Relaxed structures from a DFT study of Rh on Ti's site in TiO2 (P42/mnm)

They can include metastable forms and reference structures, such as a clean host or a free molecule. Learned potentials proposed many of the starting structures, and made any amorphous part.

A periodic cell (O52RhTi25, charge +3, net moment 4 μB), relaxed in HSE06 with forces of up to 0.17 eV/Å left:
78
Lattice="9.1927 0 -2.9531 0 4.5963 -8.8593 4.5963 9.1927 0" pbc="T T T"
O 8.302 5.469 -10.414
Ti 6.805 6.987 -10.351
O 10.102 8.266 -10.352
O 8.32 10.067 -10.331
Ti 11.447 11.479 -10.279
O 10.07 12.901 -10.338
Ti 4.626 4.623 -8.872
O 1.349 5.936 -8.861
O 6.013 5.997 -8.867
O 10.607 6.005 -8.86
O 3.175 7.769 -8.862
O 7.805 7.771 -8.87
Ti 4.554 9.218 -8.861
O 6.015 10.583 -8.866
O 7.796 12.375 -8.868
O 12.393 12.396 -8.873
Ti 9.206 4.609 -8.762
Ti 9.207 9.096 -8.839
O 10.612 10.589 -8.845
O 5.476 12.893 -7.458
O 5.488 3.708 -7.375
O 3.69 5.497 -7.4
O 8.307 5.479 -7.384
Ti 6.866 6.899 -7.377
O 5.489 8.297 -7.384
O 10.091 8.289 -7.374
O 3.703 10.072 -7.38
O 8.317 10.07 -7.395
O 12.914 10.093 -7.372
Ti 6.999 11.429 -7.436
Ti 11.478 11.502 -7.371
Ti 11.471 6.869 -7.321
Ti 2.411 6.976 -7.268
O 3.179 3.198 -5.928
O 7.797 3.179 -5.893
Ti 4.585 4.602 -5.932
Ti 9.145 4.554 -5.868
O 6.001 6.008 -5.909
O 10.601 5.995 -5.89
O 3.206 7.796 -5.871
O 7.791 7.784 -5.909
Ti 4.652 9.238 -5.949
Ti 9.215 9.194 -5.877
O 5.997 10.607 -5.932
O 10.614 10.594 -5.897
Ti 2.305 2.276 -4.488
Ti 6.939 6.902 -4.452
O 8.298 0.874 -4.35
Ti 6.793 2.365 -4.399
O 0.889 3.703 -4.443
O 5.479 3.723 -4.434
O 10.092 3.68 -4.416
O 3.706 5.503 -4.431
O 8.306 5.48 -4.427
Ti 11.457 6.883 -4.425
O 5.498 8.311 -4.421
O 10.068 8.302 -4.417
O 8.293 10.089 -4.443
Ti 4.61 9.205 -3.06
O 5.977 1.423 -2.951
O 3.2 3.205 -2.993
O 7.783 3.192 -2.954
Ti 9.236 4.568 -2.953
Ti 4.616 4.716 -2.968
Rh 13.74 9.139 -2.952
O 1.41 1.41 -2.947
O 5.999 6.018 -2.946
O 10.603 6.002 -2.943
O 3.2 7.8 -2.923
O 7.778 7.793 -2.945
O 12.373 7.776 -2.945
Ti 9.173 9.17 -2.946
Ti 2.407 2.377 -1.6
O 3.683 0.903 -1.457
O 5.479 3.712 -1.483
O 3.696 5.486 -1.474
Ti 6.999 6.795 -1.468
O 5.47 8.297 -1.396

A periodic cell (O52RhTi25, charge +1, net moment 2 μB), relaxed in HSE06 with forces of up to 0.23 eV/Å left:
78
Lattice="9.1927 0 -2.9531 0 4.5963 -8.8593 4.5963 9.1927 0" pbc="T T T"
O 8.303 5.489 -10.329
Ti 6.877 6.911 -10.341
O 10.092 8.297 -10.339
O 8.309 10.084 -10.334
Ti 11.471 11.482 -10.297
O 10.09 12.898 -10.338
Ti 4.601 4.611 -8.859
O 1.357 5.951 -8.859
O 6.01 5.998 -8.86
O 10.597 6 -8.858
O 3.172 7.763 -8.863
O 7.795 7.784 -8.86
Ti 4.584 9.199 -8.862
Ti 9.185 9.171 -8.853
O 6.002 10.593 -8.861
O 10.606 10.604 -8.861
O 7.79 12.379 -8.862
O 12.389 12.389 -8.856
Rh 4.603 13.786 -8.859
Ti 9.197 4.593 -8.816
O 0.895 3.704 -7.372
O 5.491 3.702 -7.38
O 3.703 5.488 -7.387
O 8.304 5.488 -7.37
Ti 2.314 6.905 -7.357
Ti 6.89 6.896 -7.38
O 5.487 8.297 -7.389
O 10.091 8.299 -7.382
O 3.701 10.087 -7.39
O 8.308 10.082 -7.385
O 12.899 10.084 -7.391
Ti 6.92 11.486 -7.401
Ti 11.491 11.5 -7.365
O 3.186 3.191 -5.911
O 7.794 3.189 -5.899
Ti 4.598 4.6 -5.91
Ti 9.178 4.582 -5.886
O 6.002 6 -5.905
O 10.605 6.008 -5.896
O 3.188 7.781 -5.915
O 7.791 7.788 -5.906
Ti 4.612 9.209 -5.926
Ti 9.202 9.189 -5.902
O 5.999 10.6 -5.913
O 10.607 10.597 -5.9
Ti 2.307 2.286 -4.45
Ti 11.481 6.88 -4.453
Ti 6.875 2.303 -4.411
O 0.894 3.705 -4.42
O 5.484 3.707 -4.426
O 10.091 3.702 -4.421
O 3.702 5.49 -4.429
O 8.306 5.491 -4.423
Ti 2.303 6.894 -4.427
Ti 6.906 6.894 -4.435
O 5.488 8.301 -4.441
O 10.09 8.301 -4.424
O 8.302 10.087 -4.432
O 12.897 10.085 -4.436
O 1.404 1.4 -2.955
O 3.186 3.185 -2.951
O 7.791 3.194 -2.951
Ti 4.61 4.619 -2.958
O 5.998 6.004 -2.951
O 3.196 7.789 -2.954
O 7.784 7.79 -2.952
O 12.434 7.838 -2.952
Ti 4.603 9.194 -2.994
Ti 9.188 9.175 -2.951
O 6.005 1.409 -2.95
Ti 9.21 4.585 -2.949
O 10.621 6.026 -2.949
O 3.703 0.892 -1.474
Ti 2.323 2.308 -1.516
O 5.483 3.705 -1.477
O 3.701 5.492 -1.472
Ti 6.916 6.871 -1.469
O 5.489 8.298 -1.487

A periodic cell (O52RhTi25, net moment 1 μB), relaxed in HSE06 with forces of up to 0.11 eV/Å left:
78
Lattice="9.1927 0 -2.9531 0 4.5963 -8.8593 4.5963 9.1927 0" pbc="T T T"
O 8.287 5.506 -10.302
Ti 6.886 6.899 -10.342
O 10.09 8.294 -10.338
O 8.31 10.082 -10.337
Ti 11.486 11.484 -10.316
O 10.091 12.898 -10.335
Rh 0.003 4.595 -8.858
Ti 4.608 4.608 -8.857
Ti 9.197 4.587 -8.877
O 1.38 5.972 -8.86
O 5.999 6.004 -8.855
O 10.597 6.003 -8.854
O 3.177 7.769 -8.861
O 7.79 7.791 -8.856
Ti 9.19 9.18 -8.862
O 6.004 10.596 -8.859
O 10.602 10.599 -8.861
O 7.786 12.38 -8.861
O 12.385 12.389 -8.854
Ti 4.592 9.189 -8.846
O 5.487 3.705 -7.385
O 3.7 5.486 -7.383
O 8.302 5.493 -7.373
Ti 2.3 6.893 -7.364
Ti 6.905 6.894 -7.38
O 5.487 8.3 -7.387
O 10.091 8.3 -7.382
O 3.705 10.088 -7.386
O 8.306 10.08 -7.385
O 12.896 10.087 -7.391
Ti 6.905 11.491 -7.389
Ti 11.499 11.488 -7.376
O 0.916 3.679 -7.333
O 3.2 3.185 -5.901
O 7.787 3.198 -5.912
Ti 4.599 4.591 -5.905
Ti 9.183 4.594 -5.92
O 6.003 6 -5.905
O 10.602 6.006 -5.901
O 3.192 7.783 -5.91
O 7.79 7.789 -5.906
Ti 4.608 9.197 -5.892
Ti 9.199 9.198 -5.906
O 6.007 10.59 -5.899
O 10.593 10.603 -5.91
O 12.877 10.11 -4.478
Ti 2.297 2.299 -4.437
Ti 6.891 2.297 -4.423
O 0.897 3.702 -4.421
O 5.487 3.708 -4.427
O 10.089 3.701 -4.425
O 3.702 5.489 -4.43
O 8.306 5.489 -4.425
Ti 2.303 6.894 -4.429
Ti 6.89 6.896 -4.433
Ti 11.494 6.892 -4.448
O 5.491 8.296 -4.438
O 10.093 8.303 -4.429
O 8.306 10.084 -4.426
O 1.408 1.4 -2.957
O 6.008 1.409 -2.95
O 3.191 3.189 -2.95
O 7.79 3.192 -2.953
Ti 9.201 4.596 -2.965
O 6.003 5.998 -2.955
O 10.616 6.019 -2.951
O 3.196 7.786 -2.957
O 7.794 7.784 -2.957
O 12.413 7.816 -2.951
Ti 9.183 9.179 -2.954
Ti 4.604 4.608 -2.949
Ti 4.601 9.2 -2.933
O 3.702 0.891 -1.477
Ti 2.307 2.305 -1.497
O 5.483 3.706 -1.475
O 3.704 5.494 -1.473
Ti 6.907 6.884 -1.469
O 5.506 8.282 -1.51

A periodic cell (O52RhTi25, charge -1), relaxed in HSE06:
78
Lattice="9.1927 0 -2.9531 0 4.5963 -8.8593 4.5963 9.1927 0" pbc="T T T"
O 8.266 5.524 -10.269
Ti 6.9 6.883 -10.343
O 10.087 8.299 -10.334
O 8.308 10.079 -10.337
Ti 11.501 11.492 -10.346
O 10.084 12.897 -10.331
Ti 4.606 4.6 -8.856
Ti 9.192 4.593 -8.913
O 1.424 6.017 -8.859
O 5.989 6.01 -8.851
O 10.601 6.004 -8.859
O 3.194 7.786 -8.858
O 7.783 7.798 -8.852
Ti 9.195 9.195 -8.865
O 6.003 10.599 -8.857
O 10.593 10.595 -8.855
O 7.786 12.383 -8.858
O 12.382 12.384 -8.863
Ti 4.603 9.185 -8.843
O 5.488 3.707 -7.387
O 3.703 5.486 -7.377
O 8.298 5.496 -7.377
Ti 2.288 6.884 -7.383
Ti 6.911 6.894 -7.383
O 5.49 8.302 -7.383
O 10.089 8.298 -7.38
O 3.707 10.084 -7.38
O 8.304 10.079 -7.382
O 12.897 10.091 -7.391
Ti 6.893 11.495 -7.375
Ti 11.505 11.476 -7.392
O 0.928 3.667 -7.316
O 3.207 3.184 -5.896
O 7.781 3.201 -5.918
Ti 4.603 4.591 -5.903
Ti 9.193 4.604 -5.933
O 6.003 6 -5.905
O 10.597 5.999 -5.911
O 3.196 7.789 -5.9
O 7.79 7.789 -5.906
Ti 4.596 9.187 -5.88
Ti 9.197 9.2 -5.908
O 6.012 10.588 -5.893
O 10.587 10.605 -5.916
O 12.866 10.121 -4.497
Ti 2.291 2.309 -4.424
Ti 6.904 2.293 -4.435
O 0.896 3.699 -4.422
O 5.489 3.709 -4.43
O 10.086 3.704 -4.431
O 3.704 5.492 -4.431
O 8.303 5.487 -4.429
Ti 2.304 6.894 -4.429
Ti 6.885 6.898 -4.43
Ti 11.504 6.9 -4.429
O 5.495 8.294 -4.433
O 10.09 8.303 -4.434
O 8.304 10.083 -4.424
O 6.007 1.405 -2.953
O 3.199 3.193 -2.956
O 7.791 3.189 -2.955
Ti 9.191 4.599 -2.967
O 6.01 5.99 -2.959
O 10.6 6.002 -2.953
O 3.193 7.785 -2.953
O 7.804 7.779 -2.961
O 12.369 7.771 -2.952
Ti 9.184 9.186 -2.955
O 1.411 1.406 -2.949
Ti 4.6 4.593 -2.946
Ti 4.607 9.193 -2.896
O 3.708 0.892 -1.481
Ti 2.293 2.298 -1.468
O 5.484 3.71 -1.474
O 3.706 5.49 -1.478
Ti 6.894 6.896 -1.469
O 5.527 8.264 -1.542
Rh 0.001 0 0

A periodic cell (O52RhTi25, charge -2, net moment 1 μB), relaxed in HSE06 with forces of up to 0.15 eV/Å left:
78
Lattice="9.1927 0 -2.9531 0 4.5963 -8.8593 4.5963 9.1927 0" pbc="T T T"
Ti 11.505 11.487 -10.376
O 8.256 5.531 -10.256
Ti 6.895 6.886 -10.348
O 10.08 8.295 -10.329
O 8.299 10.074 -10.334
O 10.084 12.896 -10.332
Rh 0.002 4.596 -8.859
Ti 4.619 4.593 -8.856
Ti 9.197 4.597 -8.936
O 1.459 6.048 -8.853
O 10.603 6.002 -8.851
O 3.225 7.826 -8.852
Ti 9.21 9.198 -8.87
O 6.008 10.609 -8.855
O 7.792 12.388 -8.858
O 12.381 12.385 -8.854
O 5.983 6.01 -8.85
O 7.779 7.797 -8.849
Ti 4.612 9.182 -8.835
O 10.579 10.582 -8.84
O 5.489 3.707 -7.388
O 3.708 5.489 -7.378
O 8.291 5.495 -7.374
Ti 2.293 6.884 -7.404
Ti 6.923 6.896 -7.383
O 5.5 8.306 -7.38
O 10.084 8.294 -7.378
O 3.714 10.091 -7.38
O 8.298 10.077 -7.376
O 12.899 10.096 -7.394
Ti 6.897 11.485 -7.361
Ti 11.519 11.475 -7.414
O 0.936 3.659 -7.301
O 3.215 3.189 -5.894
O 7.775 3.199 -5.922
Ti 4.595 4.583 -5.905
Ti 9.205 4.617 -5.943
O 6.001 6.002 -5.905
O 10.584 5.984 -5.93
O 3.209 7.804 -5.881
O 7.792 7.786 -5.906
Ti 4.589 9.173 -5.869
Ti 9.202 9.206 -5.907
O 6.018 10.589 -5.89
O 10.579 10.599 -5.917
Ti 6.898 2.303 -4.451
O 12.858 10.13 -4.51
Ti 2.276 2.312 -4.4
O 0.895 3.693 -4.418
O 5.495 3.711 -4.435
O 10.079 3.697 -4.431
O 3.709 5.495 -4.433
O 8.293 5.482 -4.431
Ti 2.302 6.894 -4.428
Ti 6.871 6.894 -4.43
Ti 11.501 6.904 -4.405
O 5.503 8.293 -4.437
O 10.085 8.3 -4.434
O 8.304 10.082 -4.423
O 1.413 1.404 -2.957
O 6.001 1.401 -2.954
O 3.214 3.206 -2.971
O 7.786 3.178 -2.957
Ti 9.182 4.605 -2.976
O 6.015 5.991 -2.962
O 10.567 5.962 -2.959
O 12.337 7.742 -2.959
O 3.191 7.787 -2.961
O 7.81 7.778 -2.962
Ti 9.173 9.194 -2.955
Ti 4.584 4.591 -2.941
Ti 4.598 9.189 -2.875
O 5.538 8.257 -1.556
O 3.709 0.893 -1.479
O 5.494 3.714 -1.478
O 3.713 5.494 -1.482
Ti 6.898 6.899 -1.464
Ti 2.288 2.302 -1.438

A periodic cell (O52RhTi25, charge -3), relaxed in HSE06 with forces of up to 0.17 eV/Å left:
78
Lattice="9.1927 0 -2.9531 0 4.5963 -8.8593 4.5963 9.1927 0" pbc="T T T"
Ti 6.893 6.873 -10.357
Ti 11.505 11.463 -10.395
O 8.256 5.536 -10.257
O 10.07 8.287 -10.331
O 8.298 10.07 -10.333
O 10.078 12.891 -10.334
Ti 4.631 4.588 -8.862
Ti 9.214 4.603 -8.945
O 1.454 6.035 -8.862
O 5.982 6.009 -8.85
Ti 9.223 9.191 -8.875
O 6.014 10.613 -8.853
O 7.801 12.386 -8.859
O 10.605 5.995 -8.843
O 7.774 7.797 -8.849
O 3.233 7.862 -8.839
Ti 4.629 9.184 -8.835
O 10.567 10.579 -8.822
O 12.39 12.397 -8.85
O 5.491 3.711 -7.386
O 3.714 5.488 -7.381
O 8.289 5.49 -7.375
Ti 2.293 6.87 -7.447
Ti 6.936 6.903 -7.382
O 5.509 8.307 -7.378
O 10.085 8.287 -7.376
O 3.716 10.095 -7.372
O 8.299 10.069 -7.374
O 12.904 10.101 -7.397
Ti 11.541 11.492 -7.442
O 0.943 3.659 -7.308
Ti 6.901 11.473 -7.343
O 3.218 3.194 -5.898
O 7.766 3.195 -5.917
Ti 4.579 4.573 -5.904
Ti 9.225 4.642 -5.943
O 6 6.008 -5.905
O 10.576 5.978 -5.938
O 3.218 7.81 -5.873
O 7.794 7.78 -5.906
Ti 4.569 9.148 -5.87
Ti 9.216 9.215 -5.904
O 6.028 10.594 -5.894
O 10.575 10.594 -5.914
Ti 6.893 2.313 -4.469
O 12.851 10.129 -4.505
Ti 2.253 2.298 -4.37
O 0.889 3.687 -4.415
O 5.497 3.718 -4.437
O 10.076 3.694 -4.439
O 3.707 5.502 -4.436
O 8.285 5.48 -4.434
Ti 2.301 6.894 -4.429
Ti 6.858 6.886 -4.43
Ti 11.501 6.917 -4.364
O 5.504 8.298 -4.436
O 10.081 8.299 -4.429
O 8.301 10.078 -4.425
O 1.404 1.391 -2.961
O 5.993 1.402 -2.952
O 3.227 3.21 -2.989
O 7.779 3.175 -2.959
Ti 9.165 4.603 -2.974
O 10.561 5.926 -2.973
O 6.019 5.992 -2.962
O 3.189 7.793 -2.969
O 7.811 7.779 -2.961
Ti 9.163 9.2 -2.951
Ti 4.571 4.597 -2.94
O 12.34 7.753 -2.95
Ti 4.581 9.184 -2.866
O 5.537 8.253 -1.554
O 3.715 0.897 -1.478
O 5.494 3.72 -1.479
O 3.725 5.5 -1.482
Ti 6.901 6.914 -1.454
Ti 2.288 2.326 -1.416
Rh 0.001 0.001 0.001

A periodic cell (O52RhTi25, charge -3), relaxed in HSE06 with forces of up to 0.14 eV/Å left:
78
Lattice="9.1927 0 -2.9531 0 4.5963 -8.8593 4.5963 9.1927 0" pbc="T T T"
Ti 6.883 6.881 -10.36
Ti 11.501 11.48 -10.358
O 8.254 5.514 -10.266
O 10.085 8.309 -10.329
O 8.307 10.082 -10.336
O 10.082 12.901 -10.329
Ti 4.631 4.596 -8.861
Ti 9.219 4.606 -8.934
O 5.986 6.005 -8.852
O 7.777 7.789 -8.855
Ti 9.232 9.198 -8.875
O 6.014 10.608 -8.862
O 7.798 12.387 -8.863
O 1.406 6.001 -8.79
O 10.604 6.002 -8.843
O 3.235 7.833 -8.789
Ti 4.614 9.179 -8.825
O 10.559 10.566 -8.781
O 12.413 12.422 -8.784
Ti 2.296 6.875 -7.45
O 5.489 3.711 -7.387
O 3.715 5.492 -7.376
O 8.299 5.506 -7.369
Ti 6.951 6.907 -7.38
O 5.511 8.308 -7.378
O 10.078 8.284 -7.373
O 3.729 10.091 -7.372
O 8.291 10.067 -7.373
O 12.894 10.086 -7.396
Ti 11.541 11.495 -7.445
O 0.921 3.656 -7.315
Ti 6.905 11.461 -7.339
O 3.219 3.194 -5.923
O 7.776 3.195 -5.905
Ti 4.577 4.573 -5.91
Ti 9.226 4.637 -5.936
O 6.005 6.004 -5.907
O 10.59 5.981 -5.935
O 3.204 7.807 -5.876
O 7.789 7.784 -5.904
Ti 4.568 9.152 -5.876
Ti 9.218 9.215 -5.899
O 6.018 10.593 -5.906
O 10.575 10.594 -5.889
Ti 6.889 2.327 -4.472
O 12.872 10.133 -4.498
Ti 2.253 2.294 -4.367
O 0.9 3.703 -4.416
O 5.503 3.721 -4.438
O 10.064 3.698 -4.439
O 3.714 5.505 -4.439
O 8.283 5.48 -4.433
Ti 2.301 6.894 -4.429
Ti 6.843 6.882 -4.432
Ti 11.499 6.912 -4.361
O 5.495 8.283 -4.442
O 10.08 8.295 -4.436
O 8.304 10.078 -4.424
O 1.381 1.367 -3.027
O 3.234 3.222 -3.03
Ti 9.18 4.609 -2.985
O 6.016 6 -2.957
O 10.559 5.955 -3.023
O 3.19 7.786 -2.969
O 7.808 7.783 -2.959
O 12.388 7.786 -3.022
Ti 9.162 9.192 -2.951
O 5.995 1.401 -2.948
O 7.779 3.18 -2.949
Ti 4.562 4.59 -2.939
Ti 4.576 9.182 -2.877
O 3.711 0.887 -1.483
Ti 2.293 2.308 -1.453
O 5.486 3.707 -1.476
O 3.709 5.478 -1.483
Ti 6.911 6.907 -1.452
O 5.54 8.274 -1.545
Rh 0.001 0.001 0

A periodic cell (O52RhTi25, charge +3), relaxed in DD-RSH-CAM:
78
Lattice="9.1927 0 -2.9531 0 4.5963 -8.8593 4.5963 9.1927 0" pbc="T T T"
O 8.328 5.464 -10.376
Ti 6.816 6.968 -10.342
O 10.09 8.289 -10.344
O 8.317 10.075 -10.33
Ti 11.433 11.465 -10.266
O 10.093 12.902 -10.345
Rh 0.004 4.597 -8.859
Ti 4.61 4.613 -8.863
O 1.323 5.915 -8.857
O 6.021 5.998 -8.867
O 10.595 5.993 -8.873
O 3.161 7.753 -8.864
O 7.799 7.769 -8.867
Ti 4.572 9.221 -8.862
O 6.007 10.599 -8.861
O 10.614 10.605 -8.855
O 7.794 12.373 -8.864
O 12.391 12.395 -8.873
Ti 9.19 9.12 -8.844
Ti 9.186 4.588 -8.748
O 0.876 3.729 -7.424
O 5.492 3.704 -7.373
O 3.704 5.483 -7.395
O 8.304 5.479 -7.367
Ti 6.871 6.899 -7.376
O 5.484 8.302 -7.391
O 10.089 8.295 -7.381
O 3.709 10.088 -7.395
O 8.317 10.072 -7.387
O 12.907 10.087 -7.393
Ti 6.98 11.44 -7.419
Ti 2.349 6.93 -7.337
Ti 11.48 11.503 -7.343
Ti 4.635 9.229 -5.95
O 3.17 3.193 -5.919
O 7.796 3.175 -5.886
Ti 4.599 4.615 -5.925
Ti 9.158 4.56 -5.861
O 6.004 6.007 -5.906
O 10.611 6.013 -5.897
O 3.183 7.776 -5.914
O 7.79 7.782 -5.905
Ti 9.2 9.174 -5.887
O 5.998 10.612 -5.926
O 10.623 10.594 -5.893
Ti 2.316 2.284 -4.47
Ti 11.447 6.859 -4.47
Ti 6.814 2.348 -4.394
O 0.886 3.702 -4.418
O 5.476 3.716 -4.425
O 10.085 3.7 -4.416
O 3.704 5.493 -4.43
O 8.309 5.487 -4.421
Ti 2.301 6.893 -4.427
Ti 6.925 6.891 -4.438
O 5.489 8.31 -4.444
O 10.088 8.305 -4.417
O 8.301 10.085 -4.439
O 12.917 10.059 -4.386
Ti 4.61 9.2 -3.063
O 3.179 3.184 -2.957
O 7.787 3.189 -2.951
Ti 4.605 4.67 -2.967
O 12.467 7.872 -2.954
O 1.402 1.393 -2.937
O 6 1.416 -2.948
Ti 9.221 4.565 -2.949
O 5.995 6.018 -2.944
O 10.632 6.034 -2.948
O 3.198 7.794 -2.94
O 7.772 7.79 -2.944
Ti 9.181 9.175 -2.948
O 3.7 0.886 -1.466
Ti 2.362 2.326 -1.548
O 5.476 3.713 -1.481
O 3.703 5.499 -1.468
Ti 6.975 6.817 -1.469
O 5.464 8.324 -1.437

A periodic cell (O52RhTi25, charge +3, net moment 2 μB), relaxed in DD-RSH-CAM with forces of up to 0.17 eV/Å left:
78
Lattice="9.1927 0 -2.9531 0 4.5963 -8.8593 4.5963 9.1927 0" pbc="T T T"
O 8.294 5.475 -10.35
Ti 6.757 7.037 -10.35
O 10.109 8.257 -10.343
O 8.333 10.047 -10.321
Ti 11.468 11.495 -10.31
O 10.064 12.908 -10.339
Ti 4.608 4.642 -8.871
O 1.336 5.933 -8.86
O 6.007 6.007 -8.869
O 10.594 5.976 -8.88
O 3.167 7.773 -8.867
O 7.807 7.763 -8.871
Ti 4.525 9.26 -8.864
O 6.01 10.598 -8.87
O 10.613 10.603 -8.85
O 7.789 12.371 -8.871
O 12.401 12.427 -8.899
Ti 9.258 9.068 -8.845
Ti 9.22 4.591 -8.647
O 0.882 3.699 -7.41
O 5.489 3.717 -7.392
O 3.686 5.487 -7.404
Ti 6.866 6.91 -7.381
O 5.485 8.306 -7.396
O 10.098 8.275 -7.372
O 8.333 10.045 -7.402
O 3.706 10.083 -7.387
O 12.899 10.116 -7.416
Ti 7.057 11.369 -7.434
Ti 11.433 11.524 -7.382
O 8.301 5.488 -7.343
Ti 11.476 6.842 -7.303
Ti 2.434 6.951 -7.276
O 3.183 3.179 -5.94
O 7.775 3.196 -5.897
Ti 4.619 4.574 -5.903
O 5.998 6.017 -5.911
O 10.601 6.001 -5.894
O 3.204 7.784 -5.883
O 7.78 7.788 -5.904
Ti 4.678 9.199 -5.948
Ti 9.228 9.178 -5.864
O 6.007 10.607 -5.943
O 10.596 10.604 -5.922
Ti 9.117 4.581 -5.807
Ti 2.313 2.256 -4.485
O 12.864 10.091 -4.475
Ti 6.908 2.268 -4.404
O 0.891 3.691 -4.398
O 5.475 3.731 -4.435
O 10.078 3.675 -4.406
O 3.707 5.491 -4.44
O 8.31 5.474 -4.399
Ti 11.488 6.9 -4.404
Ti 6.867 6.966 -4.442
O 5.486 8.327 -4.445
O 10.07 8.309 -4.419
O 8.296 10.082 -4.444
Ti 4.494 9.319 -3.055
O 1.419 1.395 -2.951
O 3.196 3.195 -2.989
Ti 4.635 4.687 -2.999
O 12.359 7.777 -2.958
O 5.987 1.42 -2.94
O 7.788 3.175 -2.938
Ti 9.243 4.569 -2.944
O 5.996 6.02 -2.944
O 10.604 5.999 -2.942
O 3.205 7.786 -2.946
O 7.774 7.789 -2.94
Ti 9.186 9.179 -2.933
Rh 13.766 9.173 -2.95
Ti 2.399 2.382 -1.595
O 3.676 0.902 -1.461
O 5.462 3.733 -1.483
O 3.69 5.497 -1.479
Ti 7.04 6.756 -1.473
O 5.48 8.278 -1.468

A periodic cell (O52RhTi25, charge +1, net moment 2 μB), relaxed in DD-RSH-CAM with forces of up to 0.23 eV/Å left:
78
Lattice="9.1927 0 -2.9531 0 4.5963 -8.8593 4.5963 9.1927 0" pbc="T T T"
O 8.307 5.484 -10.334
Ti 6.875 6.915 -10.344
O 10.089 8.3 -10.339
O 8.313 10.081 -10.334
Ti 11.474 11.485 -10.299
O 10.087 12.901 -10.337
Ti 4.602 4.611 -8.858
O 1.357 5.951 -8.858
O 6.013 6.003 -8.862
O 10.599 6.001 -8.856
O 3.166 7.758 -8.862
O 7.792 7.78 -8.862
Ti 4.584 9.198 -8.862
Ti 9.187 9.171 -8.853
O 6.006 10.593 -8.861
O 10.612 10.608 -8.862
O 7.79 12.375 -8.862
O 12.386 12.386 -8.854
Rh 4.603 13.786 -8.859
Ti 9.197 4.593 -8.819
O 0.891 3.708 -7.377
O 5.489 3.707 -7.379
O 3.706 5.486 -7.386
O 8.308 5.484 -7.372
Ti 2.311 6.902 -7.357
Ti 6.891 6.896 -7.382
O 5.483 8.3 -7.389
O 10.088 8.302 -7.382
O 3.705 10.083 -7.389
O 8.312 10.079 -7.386
O 12.903 10.081 -7.389
Ti 6.921 11.481 -7.404
Ti 11.491 11.5 -7.364
O 3.183 3.186 -5.914
O 7.79 3.187 -5.897
Ti 4.598 4.601 -5.909
Ti 9.178 4.583 -5.887
O 6.006 6.005 -5.905
O 10.609 6.012 -5.895
O 3.184 7.777 -5.916
O 7.786 7.783 -5.906
Ti 4.612 9.208 -5.925
Ti 9.202 9.188 -5.903
O 6.003 10.602 -5.914
O 10.61 10.602 -5.898
Ti 2.307 2.286 -4.45
Ti 11.484 6.884 -4.453
Ti 6.873 2.308 -4.408
O 0.89 3.709 -4.423
O 5.481 3.71 -4.426
O 10.088 3.705 -4.422
O 3.705 5.487 -4.429
O 8.309 5.489 -4.423
Ti 2.303 6.893 -4.427
Ti 6.905 6.894 -4.433
O 5.485 8.305 -4.439
O 10.087 8.304 -4.425
O 8.304 10.083 -4.433
O 12.902 10.081 -4.431
O 1.407 1.403 -2.957
O 7.787 3.194 -2.951
Ti 4.608 4.619 -2.957
O 3.194 7.787 -2.956
O 12.434 7.838 -2.952
Ti 4.603 9.195 -2.991
Ti 9.188 9.175 -2.952
O 6.005 1.413 -2.95
O 3.181 3.18 -2.95
Ti 9.21 4.586 -2.95
O 6.002 6.007 -2.948
O 10.627 6.031 -2.95
O 7.781 7.785 -2.95
O 3.706 0.888 -1.475
Ti 2.32 2.305 -1.514
O 5.479 3.708 -1.477
O 3.703 5.489 -1.473
Ti 6.918 6.868 -1.467
O 5.485 8.304 -1.482

A periodic cell (O52RhTi25, net moment 1 μB), relaxed in DD-RSH-CAM:
78
Lattice="9.1927 0 -2.9531 0 4.5963 -8.8593 4.5963 9.1927 0" pbc="T T T"
O 8.289 5.503 -10.296
Ti 6.888 6.898 -10.342
O 10.086 8.299 -10.337
O 8.312 10.08 -10.336
Ti 11.488 11.487 -10.316
O 10.087 12.901 -10.335
Rh 0.003 4.595 -8.858
Ti 4.608 4.607 -8.856
Ti 9.195 4.589 -8.875
O 1.383 5.976 -8.859
O 6.002 6.007 -8.856
O 10.601 6.004 -8.853
O 3.173 7.765 -8.86
O 7.787 7.788 -8.855
Ti 9.19 9.182 -8.861
O 6.005 10.599 -8.859
O 10.606 10.604 -8.862
O 7.783 12.378 -8.861
O 12.383 12.384 -8.853
Ti 4.593 9.188 -8.848
O 5.485 3.709 -7.384
O 3.703 5.484 -7.382
O 8.305 5.489 -7.371
Ti 2.298 6.892 -7.363
Ti 6.904 6.895 -7.38
O 5.483 8.303 -7.387
O 10.087 8.303 -7.382
O 3.707 10.085 -7.387
O 8.309 10.079 -7.384
O 12.9 10.084 -7.392
Ti 6.904 11.49 -7.391
Ti 11.499 11.487 -7.376
O 0.91 3.684 -7.333
O 3.195 3.182 -5.903
O 7.784 3.194 -5.911
Ti 4.599 4.591 -5.905
Ti 9.184 4.594 -5.917
O 6.006 6.003 -5.905
O 10.606 6.008 -5.902
O 3.188 7.78 -5.91
O 7.786 7.785 -5.906
Ti 4.608 9.197 -5.895
Ti 9.199 9.198 -5.906
O 6.009 10.595 -5.901
O 10.598 10.605 -5.909
O 12.883 10.104 -4.477
Ti 2.298 2.3 -4.437
Ti 6.892 2.297 -4.421
O 0.893 3.705 -4.42
O 5.484 3.71 -4.428
O 10.086 3.704 -4.424
O 3.706 5.486 -4.429
O 8.31 5.486 -4.424
Ti 2.303 6.894 -4.429
Ti 6.891 6.895 -4.433
Ti 11.495 6.894 -4.449
O 5.488 8.3 -4.44
O 10.09 8.306 -4.429
O 8.308 10.081 -4.427
O 1.41 1.404 -2.958
O 6.011 1.411 -2.951
O 7.788 3.189 -2.953
Ti 9.2 4.597 -2.964
O 6.007 6.001 -2.955
O 10.621 6.023 -2.951
O 3.192 7.784 -2.959
O 7.791 7.782 -2.956
O 12.41 7.813 -2.952
Ti 9.184 9.18 -2.955
O 3.187 3.185 -2.949
Ti 4.605 4.606 -2.949
Ti 4.602 9.198 -2.936
O 3.706 0.887 -1.477
Ti 2.306 2.303 -1.497
O 5.481 3.709 -1.475
O 3.707 5.49 -1.474
Ti 6.905 6.885 -1.469
O 5.504 8.286 -1.516
